Heusler TiRu2Al by DFT (PBE) → volume 14 Å³ per atom
Cs2HfCl6 (Fm-3m), +1.5% biaxial strain in the (110) plane by PET-OMat-S+D3(BJ) (machine-learned potential) → volume 32 Å³ per atom
zirconium germanate (No. 18) by rigid-ion Morse (force field) → volume 11 Å³ per atom; vs experiment: ZrGeO4 (I41/a): volume = 10.41 Å³/atom (diffraction)
KYSn2O6 (No. 123) by r2SCAN meta-GGA → volume 13 Å³ per atom
InGaPSb (R3m), -0.8% uniaxial strain along [0001] by DFT (PBE) → volume 28 Å³ per atom
ordered Sn0.75Ge0.25S (No. 8) by DFT-LDA → volume 23 Å³ per atom
MgZn3O4 (Cm), +1% uniaxial strain along [001] by rigid-ion Morse (force field) → volume 12 Å³ per atom
tetrairon nitride (No. 221), -0.5% [001] uniaxial strain by DFT (PBE) (remark: doubtful) → volume 11 Å³ per atom; vs experiment: unstrained Fe4N (P-43m): volume = 10.89 Å³/atom (diffraction)
Pb3Se2Te (No. 15), -0.8% (100) biaxial strain by MACE-MPA-0 (machine-learned potential) → volume 32 Å³ per atom
alpha-germanium nitride by DFT-LDA → volume 12 Å³ per atom
SnSiGe (No. 8), +1.6% (100) biaxial strain by DFT (PBE) → volume 27 Å³ per atom
Cd3Zn3TeS2Se3 (No. 157) by DFT-LDA → volume 24 Å³ per atom
Ta5Ge3 (No. 140), +0.75% (001) biaxial strain by DFT (PBEsol) → volume 17 Å³ per atom
rocksalt sodium iodide by PW91 → volume 35 Å³ per atom; vs experiment: volume = 33.90 Å³/atom (diffraction)
AlBN2 (No. 164) by PBE+D4 → volume 12 Å³ per atom
rocksalt tantalum carbide (No. 225) by DFT (PBEsol) → volume 11 Å³ per atom; vs experiment: volume = 11.04 Å³/atom (diffraction)